Simulation summary

hexagonal La2PdAuGe2 (space group #187), gold-197 Mössbauer spectra by DFT-r2SCAN → quadrupole splitting (Au) 3.61 mm/s, field gradient Vzz (Au) 34.0 ×10²¹ V/m², field gradient's asymmetry (Au) 0.00
monoclinic K2AuTlO (space group #11), gold-197 Mössbauer spectra by r2SCAN+rVV10 → quadrupole splitting (Au) 1.30 mm/s, field gradient Vzz (Au) 12.2 ×10²¹ V/m², field gradient's asymmetry (Au) 0.08
InBr (space group Cmcm) by MS2 → calculated band gap 0.81 eV [experiment: band gap 2.13 eV (single crystal, 2 K, wavelength-modulated absorption)]
rhombohedral Rb6HgBr8 (space group #148) by r2SCAN+rVV10 → field gradient Vzz (Hg) 0.11 ×10²¹ V/m², field gradient's asymmetry (Hg) 0.00
tetragonal Pt2NiAl (space group #139) by r2SCAN with spin–orbit coupling → magnetic anisotropy constant 1.24 MJ/m³, magnetic anisotropy energy 0.42 meV per magnetic atom, magnetic anisotropy field 15 T, magnetic hardness parameter 6.02, bound on the energy product 9 kJ/m³
orthorhombic silver(III) oxide (110) on cubic lead sulfide (111) by r2SCAN+rVV10 → interface dipole 2.41 eV
germanium-I, gallium–indium complex (Ga_Ge–In_Ge) by DFT-HSE06 (remark: shallow levels aren't counted) → highest stable charge 0 e, lowest stable charge -2 e
monoclinic Sc2Mn3Co (space group #12) by r2SCAN with spin–orbit coupling → orbital moments (spins along b, Co) 0.020 μB, orbital moments (spins along [101], Sc) -0.004 μB, orbital moments (spins along [101], Co) 0.022 μB
monoclinic Ca8Pt2Ag (space group #8) by DFT-r2SCAN → elastic constant (C46) -0.8 GPa
monolayer PbI2 on ZrC(100) by r2SCAN+rVV10 with HSE06 band edges (remark: this method failed a lab check: a barrier's change between two contacts, against spectra) → electron barrier -0.46 eV
monoclinic CuNb3O8 (space group #14), oxygen vacancy (V_O), 4e Wyckoff site, (x, y, z) = (0.15, 0.07, 0.45) by r2SCAN with HSE06 band edges (remark: further charges may be stable) → transition level below conduction band (0/-2) 0.32 eV
rhombohedral Bi4Te3S3 (space group #160), n-type carriers by r2SCAN with spin–orbit coupling (remark: The undoped crystal's own electrons and holes change the coefficient by 10 μV/K or more up to 10¹⁹ per cm³ at 300 K, up to 10²⁰ at 600 K and up to 10²⁰ at 900 K, and the second set's often at heavier doping and lower temperature too. Those values, of which some even have their sign reversed, hang on the gap, and on giving electrons and holes the same relaxation time. r2SCAN usually makes a gap too narrow. HSE06 gives these bands a gap of 0.03 eV) → highest power factor over relaxation time (300 K) 1.1 ×10¹⁰ W/(m K² s), highest power factor over relaxation time (600 K) 3.4 ×10¹⁰ W/(m K² s), highest power factor over relaxation time (900 K) 8.2 ×10¹⁰ W/(m K² s)
I-42d MgSiAs2(001) on P-4m2 AlGaAs2(001) [zincblende (100)], fit 3 by DFT-HSE06 (remark: not checked against measurements) → valence offset (film less substrate) -0.06 eV, conduction offset (film less substrate) -0.08 eV
FePd2Zn (space group P4/mmm) by r2SCAN with spin–orbit coupling → orbital moments (spins along c, Fe) 0.073 μB, orbital moments (spins along c, Pd) 0.018 μB, orbital moments (spins along a, Fe) 0.051 μB, orbital moments (spins along a, Pd) 0.020 μB
orthorhombic CuS2F (space group #20) by r2SCAN+rVV10 → rms displacement along one axis at 298 K (Cu) 0.118 Å, rms displacement along one axis at 298 K (S) 0.100 Å, rms displacement along one axis at 298 K (F) 0.121 Å
tetragonal Cu2InAlTe4 (space group #121), neutral aluminum vacancy (V_Al), Al-rich by r2SCAN+rVV10 (remark: ends as Cu on Al's site, 4.3 Å from a vacancy of Cu) → defect formation energy 1.72 eV